Task: estimate the DFT-r2SCAN result for CsAlTe<sub>2</sub>(100) (C2/c).
Answer: surface formation energy 0.18 J m-2

Q: What does r2SCAN+rVV10 give for Cs<sub>2</sub>SiTe<sub>3</sub> (C2/m)?
A: The calculated density is 4.12 g/cc, the signed distance to the hull of all other phases (positive above) is 39 meV per atom and the energy of cohesion is 3.12 eV atom⁻¹.

Q: What does DFT-PBEsol give for KBa<sub>7</sub>Sc<sub>4</sub>Nb<sub>4</sub>O<sub>24</sub>(100) (P-43m)?
A: The surface formation energy is 1.00 J m-2.

Task: estimate the r2SCAN+rVV10 result for a neutral O-site vacancy in Ba<sub>2</sub>PdGeO<sub>6</sub> (Fm-3m) (under oxygen-rich conditions).
Answer: formation energy 0.91 eV

Q: What does r2SCAN+rVV10 give for ordered AgInTe<sub>1.5</sub>S<sub>0.5</sub>(001) (C2)?
A: The surface formation energy is 0.43 J m-2.

Q: What does DFT-r2SCAN give for CsZr<sub>4</sub>Si<sub>4</sub>Te<sub>4</sub> (Cmmm)?
A: The net magnetic moment μ is 0.00 Bohr magnetons per atom.

Q: What does r2SCAN+D4 give for lutetium(III) telluride (C2/m)?
A: The compression modulus is 27 GPa.

Q: What does DFT-HSE06 give for ordered ZnSn<sub>0.5</sub>Ge<sub>0.5</sub>N<sub>2</sub> (Pmn2<sub>1</sub>)?
A: The calculated band gap E<sub>g</sub> is 1.94 eV.

Task: estimate the DFT-r2SCAN result for Ca<sub>2</sub>GaAlO<sub>5</sub>(130) (Pnma).
Answer: VBM depth below vacuum 5.67 eV

Q: What does DFT-HSE06 give for Li<sub>4</sub>ZnTeO<sub>6</sub> (C2)?
A: The calculated direct gap E<sub>g</sub>^dir is 5.07 eV, the calculated density is 4.70 g/cc and the signed distance to the hull of all other phases (positive above) is -6 meV per atom.

Q: What does DFT-r2SCAN give for HfAlSi (Cmcm)?
A: The compression modulus is 121 GPa.

Task: estimate the DFT-r2SCAN result for LiBO2 (P21/c).
Answer: calculated direct gap E<sub>g</sub>^dir 6.24 eV
As measured, LiBO2 (P21/c) has an optical gap of 7.56 eV (vacuum-UV transmission cutoff).

Task: estimate the r2SCAN+U result for NaLi<sub>4</sub>CuCo<sub>3</sub>Si<sub>3</sub>O<sub>12</sub>(010) (Pc) (on: cation).
Answer: adsorption energy of atomic oxygen on a metal or metalloid cation 2.08 eV

Q: What does DFT-r2SCAN give for ZrIr(11-1) (P2<sub>1</sub>/m)?
A: The surface formation energy is 1.83 J m-2.

Q: What does PET-MAD, on structures that it relaxed and DFT didn't give for YZrCN(110) (P4/mmm) (remark: on (110), with the saddle 0.05 eV below the gas)?
A: The energy barrier for dissociating gaseous NH<sub>3</sub> on the surface from a machine learning force field (MLFF), with structures optimised by the same model is 0.00 eV.

Q: What does DFT-r2SCAN give for Hf<sub>3</sub>ZrC<sub>3</sub>N (P6<sub>3</sub>mc)?
A: The elastic shear modulus is 179 GPa and the Young's modulus (Y) is 432 GPa.